DFT results

compound; symmetry; case; theory; atomic volume [Å^3/atom]; lab value
MoS2Se2W; P-6m2, #187; +1.5% uniaxial strain along [1-100]; r2SCAN+D3(BJ)-ATM; 19.6; -
C6Si3TaZr2; P3m1, #156; -; PET-MAD-S 1.6 (machine-learned potential); 12.9; -
Au8S; F-43m, #216; -; PET-OMAD-S (machine-learned potential); 18.9; -
cubic boron arsenide; F-43m, #216; -; DFT-PBE; 13.9; volume = 13.63 Å³/atom (diffraction)